DFT-PBEsol gives orthorhombic MgHgBeS₃ [Imm2] an electron effective mass of 0.20 m_e.
DFT-PBEsol gives monoclinic Y₄GaPS₂ [P2/m] a formation energy of -1.65 eV/atom.
DFT (LDA) predicts that rhombohedral MgCd₄Se₂Te₃ [R3m] (at a pressure of 4 GPa) has a volume of 28.8 Å³/atom.
r2SCAN-L gives orthorhombic MgZnHg₂SeTe₃ [Pmm2] an electron effective mass of 0.06 m_e.
DFT-HSE06 predicts that tetragonal AuAg₂Sn [P4/mmm] has a bulk modulus of 88 GPa.
r2SCAN+rVV10 predicts that trigonal ZrTi₂Te₆ [P3̄1m] has an elastic constant C33 of 37.26 GPa, an elastic constant C44 of 15.10 GPa and a Poisson's ratio (Hill average) of 0.227.
MACE-MPA-0 (machine-learned potential) gives Hf3ZrAl2 [P-3m1] a volume of 19.9 Å³/atom.
DFT-PBEsol predicts that orthorhombic CuGaSSe [I2₁2₁2₁] has a theoretical smallest direct gap of 0.466 eV. Experiment gives CuGaSSe (I-42d) a band gap of 2.08 eV (experimental value quoted from Samanta).
optB88-vdW gives trigonal TiZrPtSe₆ [P312] a theoretical smallest direct gap of 0.606 eV.
PET-OMat-S (machine-learned potential) gives tetragonal HfZr₂Zn₃ [P4/mmm] an elastic constant C44 of 68.71 GPa, a Poisson's ratio (Hill average) of 0.337, a longitudinal speed of sound in a polycrystal of 4.378 km/s, a transverse speed of sound in a polycrystal of 2.174 km/s and an elastic Debye temperature of 275.0 K.
SevenNet-0 (machine-learned potential) predicts that InSbO3 [R3m] has a shear modulus (Hill average) of 18.19 GPa, a Young's modulus (Hill average) of 49.97 GPa, an elastic constant C11 of 129.6 GPa, an elastic constant C12 of 85.65 GPa, an elastic constant C13 of 30.04 GPa and an elastic constant C33 of 82.23 GPa.
AM05 predicts that rhombohedral In₂Al₅As₅P₂ [R3m] has a theoretical band gap of 0.95 eV.
DFT-r2SCAN gives Rb2AuI [P4/mmm] a volume of 39.3 Å³/atom.
DFT-HSE06 gives tetragonal SrCu₂SiSe₄ [I4̄2m] (lattice fixed to that of CaCu₂SiSe₄) a theoretical smallest direct gap of 2.578 eV.
DFT-PBEsol predicts that orthorhombic SrMg₂Ti₂O₇ [Imm2] has a formation energy of -3.04 eV/atom.
DFT-HSE06 gives orthorhombic FeMn₃B₂ [Fmm2] a volume of 8.3 Å³/atom.
DFT-r2SCAN gives Ni3In2Sn [R32] a theoretical band gap of 0.00 eV.
MACE-MPA-0 (machine-learned potential) gives hexagonal LuNi₃Cu₂ [P6/mmm] a volume of 13.8 Å³/atom.
BEEF-vdW gives monoclinic In₂PbI₄ [C2/m] a hole mass (harmonic mean over directions) of 0.808 m_e.
DFT (LDA) predicts that triclinic AlPOTeSe₂ [P1] has a mean electronic relative permittivity of 6.306 and a long-wavelength refractive index (mean over directions) of 2.511.
PET-OMat-S (machine-learned potential) gives cubic HfAuCu₄ [F4̄3m] a volume of 13.9 Å³/atom.
PET-OMat-S (machine-learned potential) gives orthorhombic Pt₃Au₆ZnHg₂ [Cmm2] (under biaxial strain of +1% in the (100) plane) a volume of 17.7 Å³/atom.
LAK gives trigonal TlCdInCl₆ [P312] a theoretical smallest direct gap of 4.189 eV.
r2SCAN+rVV10 gives tetragonal ZrVGe [I4/mmm] a density of states within about 0.4 eV of the Fermi level of 0.570 states/eV per atom.
DFT-r2SCAN gives monoclinic CdHgZnSe₃ [Cm] a density of 6.319 g/cm³, a mean distance to the nearest neighbour of 2.554 Å, a lattice constant a of 22.15 Å, a lattice constant b of 4.229 Å, a lattice constant c of 7.308 Å and a β of the conventional cell of 109.2 °.
DFT-PBEsol predicts that orthorhombic NbZrW [Imma] has a volume of 18.8 Å³/atom.
CHGNet 0.3.0 (machine-learned potential) predicts that hexagonal Zr₂Se [P6₃/mmc] has a volume of 21.4 Å³/atom. Experiment gives Zr2Se (Pnnm) a volume of 19.98 Å³/atom (diffraction).
N12 gives rhombohedral ZnO [R3m] a volume of 11.8 Å³/atom. Measurements on ZnO (P63mc) find a volume of 11.90 Å³/atom (298 K, diffraction).
HISS gives tetragonal Ti₃ReNi₂ [P4/mmm] a lowest optical phonon at the zone centre (negative if imaginary) of 103.7 cm⁻¹.
DFT-HSE06 predicts that tetragonal Cu₂As [P4/nmm] has a density of states within about 0.2 eV of the Fermi level of 0.279 states/eV per atom.
DFT-HSE06 gives monoclinic Ba₃SrGe₂S₈ [Pm] (lattice fixed to that of Ba₃SrGe₂Se₈) a theoretical band gap of 3.52 eV.
DFT-HSE06 predicts that rhombohedral Zr₃N₄ [R3̄m] (under biaxial strain of -1.6% in the (0001) plane) has a theoretical smallest direct gap of 2.179 eV. In the lab, unstrained Zr3N4 (cubic (c-Zr3N4), I-43d) shows a band gap of 1.6 eV.